| compound | space group | theory | remark | result | experimental value |
|---|---|---|---|---|---|
| CsF6GaV | P312 | HSE06 | - | calculated lowest direct bandgap 3.12 eV | - |
| half-Heusler LiNZn | - | GW (G₀W₀@r2SCAN) | - | calculated lowest direct bandgap 2.00 eV; quasiparticle residue at the top of the valence band 0.75; CBM quasiparticle weight Z 0.79; calculated fundamental gap including spin–orbit effects 1.99 eV; calculated min. direct gap (incl. SOC) 1.99 eV | band gap 1.98 eV (photoacoustic spectroscopy) |
| KO8 | P1 | HSE06 | - | calculated lowest direct bandgap 0.80 eV | - |
| HfSn(PO4)2 | C2/m | HSE06 | - | calculated lowest direct bandgap 5.17 eV; calculated fundamental gap including spin–orbit effects 5.06 eV; calculated min. direct gap (incl. SOC) 5.10 eV | - |
| Br8CsPuSn2 | P-1 | r2SCAN+rVV10 | - | calculated lowest direct bandgap 1.03 eV; calculated fundamental gap including spin–orbit effects 0.87 eV | - |
| Ag2Mg3Br8 | C2/m | HSE06 | - | calculated lowest direct bandgap 4.20 eV; calculated fundamental gap including spin–orbit effects 4.15 eV | - |
| GaCr3HfSe8 | R3m | r2SCAN | - | calculated lowest direct bandgap 0.73 eV; calculated fundamental gap including spin–orbit effects 0.59 eV | - |
| C6H14Bi2I8N2O4S2 | P21 | HSE06 | - | calculated lowest direct bandgap 3.15 eV; calculated fundamental gap including spin–orbit effects 2.08 eV; calculated min. direct gap (incl. SOC) 2.08 eV | - |
| CK2Mn3O11V2 | P6_3/m | HSE06 | - | calculated lowest direct bandgap 3.34 eV | - |
| ZnGa2SiAs4 | I-42m | HSE06 | - | calculated lowest direct bandgap 1.69 eV; calculated fundamental gap including spin–orbit effects 1.61 eV | - |
| C2H5LiS | P21/c | r2SCAN+rVV10 | - | calculated lowest direct bandgap 3.76 eV | - |
| Hg2S3Zn | Cmc2_1 | HSE06 | - | calculated lowest direct bandgap 1.26 eV; calculated fundamental gap including spin–orbit effects 1.25 eV; calculated min. direct gap (incl. SOC) 1.25 eV | - |
| Cs2PrS4Sm | P2/m | HSE06 | 4f levels left out | calculated lowest direct bandgap 2.99 eV | - |
| MgNp2Rb2S6 | C2/m | HSE06 | - | calculated lowest direct bandgap 2.58 eV | - |
| C13H12AlCl3N2 | P-1 | r2SCAN+rVV10 | - | calculated lowest direct bandgap 3.25 eV | - |
| CsF6Se | R-3m | HSE06 | - | calculated lowest direct bandgap 1.79 eV | - |